At the r2SCAN meta-GGA level, Sc4Co2IrCu [R-3m] shows a maximum spin moment within an atomic sphere of 1.45 Bohr magnetons.

According to r2SCAN+U, CrAl2La3O9 [#164] has a maximum spin moment within an atomic sphere of 2.34 Bohr magnetons.

At the r2SCAN+U level, Cu(HSeO3)2 [P21/c] shows a maximum spin moment within an atomic sphere of 0.72 Bohr magnetons and an energy change from the most favourable altermagnetic order to the most favourable competing order of -0.2 meV per magnetic atom.

According to r2SCAN meta-GGA, CuGdRaS3 [#63] has a maximum spin moment within an atomic sphere of 6.95 Bohr magnetons and an energy change from the most favourable altermagnetic order to the most favourable competing order of -0.5 meV per magnetic atom.

At the r2SCAN meta-GGA level, Al2Fe3Nb [#12] shows a maximum spin moment within an atomic sphere of 2.29 Bohr magnetons.

At the r2SCAN meta-GGA level, Co2ZnGa [P4/mmm] shows a maximum spin moment within an atomic sphere of 1.16 Bohr magnetons.

At the r2SCAN+rVV10 level, Pd3MnTe8 [#12] shows a maximum spin moment within an atomic sphere of 3.72 Bohr magnetons.

According to r2SCAN meta-GGA, antiferrodistortive TiEuO3 has a maximum spin moment within an atomic sphere of 6.59 Bohr magnetons.

According to r2SCAN+U, FeSr2SbO6 [#14] has a maximum spin moment within an atomic sphere of 4.01 Bohr magnetons and an energy change from the most favourable altermagnetic order to the most favourable competing order of -0.5 meV per magnetic atom.

At the r2SCAN meta-GGA level, Al2Mn5B2 [#64] shows a maximum spin moment within an atomic sphere of 2.66 Bohr magnetons and an energy change from the most favourable altermagnetic order to the most favourable competing order of -106 meV per magnetic atom.

According to r2SCAN meta-GGA, RhCo2Sc6 [#71] has a maximum spin moment within an atomic sphere of 0.71 Bohr magnetons.

According to r2SCAN+rVV10, CsUS3 [P63/mmc] has a maximum spin moment within an atomic sphere of 1.16 Bohr magnetons and an energy change from the most favourable altermagnetic order to the most favourable competing order of -1.4 meV per magnetic atom.

At the r2SCAN meta-GGA level, double perovskite RuLuBa2O6 shows a maximum spin moment within an atomic sphere of 1.56 Bohr magnetons. As measured, it has an ordered moment of 2.43 μB (powder, for Ru, 5 K, elastic neutron scattering).

According to r2SCAN+U, perovskite VMnO3 [#62] has a maximum spin moment within an atomic sphere of 4.14 Bohr magnetons, an average spin splitting within 1 eV below the valence band maximum of 0.012 eV, a splitting between spin-up and spin-down bands averaged over the bottom 1 eV of empty states of 0.007 eV and an energy change from the most favourable altermagnetic order to the most favourable competing order of 2.4 meV per magnetic atom.

At the r2SCAN meta-GGA level, Ga3Mn [#62] shows a maximum spin moment within an atomic sphere of 2.90 Bohr magnetons, an average spin splitting within 1 eV below the valence band maximum of 0.093 eV, a splitting between spin-up and spin-down bands averaged over the bottom 1 eV of empty states of 0.095 eV, a max. current spin polarization P_max of 11 % and an energy change from the most favourable altermagnetic order to the most favourable competing order of 8.7 meV per magnetic atom.

At the r2SCAN meta-GGA level, HfSc2MnS6 [#146] shows a maximum spin moment within an atomic sphere of 4.30 Bohr magnetons.